At the SCAN level, cubic aluminum antimonide (110) (t_film = 11.0 Å) shows an electron affinity of 4.31 eV. In experiments on it, the electron affinity is 3.6 eV ((110) face, photoelectric threshold minus the band gap). According to SCAN, a gallium-for-aluminum substitution (GaAl) in alpha-aluminum fluoride [#167] (1/8 substitution) (remark: doubtful: it includes the strain energy of another functional's geometry) has a substitution energy of 4.30 eV. According to HSE, rhombohedral lanthanum iron oxide La3FeO6 [#146] has a computed widest gap near the Fermi level of 3.805 eV, a computed gap between filled and empty levels of 3.805 eV and a largest spin moment on one atom of 4.044 μB. At the rSCAN level, a phosphorus-for-carbon substitution (PC) in α-tantalum hemicarbide (1/9 substitution) shows a density of states within about 0.4 eV of the Fermi level of 0.286 states/eV per atom. According to GGA-PBEsol, ThCr2Si2-type LaNi2As2 (101) (t_film = 7.6 Å) has a work function of 4.59 eV. According to SevenNet-0 (machine-learned potential), a neutral iron vacancy defect (VFe) in tetragonal CaFe2PAs [#107] (25-atom supercell, referenced to the pure elements) has a formation energy of 1.04 eV. According to GGA-PBE, a fluorine-for-oxygen substitution (FO) in tetragonal ZnGa2O4 (zinc gallate) [#141] (1/16 substitution) has a lattice constant a of 6.042 Å, a lattice constant c of 8.540 Å, a mean distance from the doped site to its 4 nearest neighbours of 2.219 Å and a change in volume per atom of 2.840 %. According to LDA, a nanosheet of orthorhombic MnFeSeTe [#25] (1-layer slab) has a net magnetic moment of 0.92 μB/atom. According to GGA-PBEsol, cubic Ti-Mo-Al compound Ti2MoAl (110) [#225] (t_film = 8.9 Å) has a mean distance to the nearest neighbour of 2.642 Å, a distance between the film's outermost nuclei of 6.652 Å and a shortest distance between two atoms of 2.544 Å. At the WC level, B1 lead selenide (001) (t_film = 18.3 Å) (remark: doubtful: it includes the strain energy of another functional's geometry) shows a surface energy of 0.24 J/m2. At the GGA-PBE level, orthorhombic GeCSi4 [#20] (remark: doubtful: it includes the strain energy of another functional's geometry) shows a formation energy of 0.12 eV/atom. At the rSCAN level, TiHfZrNbO8 [Pmmm] shows a computed band gap of 0.00 eV. At the LDA level, monoclinic Ni-Cu compound NiCu6 (100) [#12] (t_film = 8.4 Å) shows a work function of 4.93 eV. At the r²SCAN level, a nanosheet of hexagonal NbSe2 (niobium diselenide) [#194] (2 monolayers) (remark: doubtful) shows a work function of 5.70 eV. At the GGA-PBEsol level, trigonal Pt-Ni compound PtNi2 [#164] shows a net magnetic moment of 0.56 μB/atom. According to r2SCAN+rVV10, orthorhombic cobalt gold silicide CoAuSi2 (100) [#31] (t_film = 3.5 Å) has a density of states within about 0.2 eV of the Fermi level of 0.335 states/eV per atom. According to LDA (VWN), CsCl-type VMn has a density of states within about 0.2 eV of the Fermi level of 0.359 states/eV per atom and a mean Fermi velocity of 5.300 10⁵ m/s. According to GGA-PBEsol, the (010) facet of cotunnite (lead chloride) (t_film = 4.5 Å) has a surface energy of 0.09 J/m2. According to revPBE, trigonal Au-Ag compound AuAg2 (10-11) [#164] (t_film = 7.2 Å) has a density of states within about 0.2 eV of the Fermi level of 0.344 states/eV per atom. At the GGA-PBE level, the (010) surface of CrNiTe2 [Imm2] (17.1 Å film) shows a work function of 4.58 eV. According to GGA-PBE, a silicon-for-gallium substitution (SiGa) in orthorhombic ordered LiGa0.5Al0.5O2 [#20] (1/4 substitution) has a lattice constant a of 7.480 Å, a lattice constant b of 7.512 Å, a lattice constant c of 6.381 Å, a mean distance from the doped site to its 4 nearest neighbours of 1.665 Å and a change in volume per atom of 0.347 %. According to r²SCAN, trigonal aluminum gallium arsenide AlGa2As3 (11-20) [#156] (t_film = 8.0 Å) has a surface energy of 0.76 J/m2. According to vdW-DF-cx, rutile chromium dioxide (100) (t_film = 8.9 Å) has a work function of 6.01 eV. At the GGA-PBEsol level, monoclinic La2Y2N3F3 [#6] shows a formation energy of -2.57 eV/atom. At the GGA-PBE level, a neutral selenium vacancy defect (VSe) in a sheet of BiSbSeTe2 (periodic cell with 35 atoms) shows a height between the outermost atoms of 7.185 Å, a mean outward shift of the defect site's first shell of neighbours of -0.070 Å and a largest shift of a host atom of 0.174 Å. According to r²SCAN, the (010) facet of orthorhombic Ta2O5 (tantalum pentoxide) [#65] (t_film = 19.7 Å) has a computed smallest direct gap of 2.279 eV. In the lab, bulk Ta2O5 (Amm2) shows a band gap of 4.0 eV (powder, diffuse reflectance). According to GGA-PBEsol, a manganese-for-cobalt substitution (MnCo) in tetragonal lanthanum cobalt copper silicide LaCoCuSi2 [#119] (1/5 substitution) has a substitution energy of 0.54 eV. According to MACE-MPA-0 (machine-learned potential), a gallium-for-titanium substitution (GaTi) in a sheet of ordered Zr0.5Ti0.5PCl (1/6 substitution) has a substitution energy of 0.78 eV. At the MACE-MPA-0+D3(BJ) (machine-learned potential) level, cubic sodium sulfide shows a volume of 22.5 Å³/atom. Experimentally, it has a volume of 23.39 Å³/atom (diffraction). At the GGA-PBEsol level, hexagonal CuAl2SiN4 [#187] (remark: doubtful) shows a formation energy of -0.63 eV/atom. At the GGA-PBE level, tetragonal ordered Mg0.5Zn0.5O (110) [#123] (t_film = 4.3 Å) shows an electron affinity of 3.44 eV. According to GGA-PBE, scheelite-type yttrium orthovanadate (001) [#88] (t_film = 11.1 Å) has an electron affinity of 4.60 eV.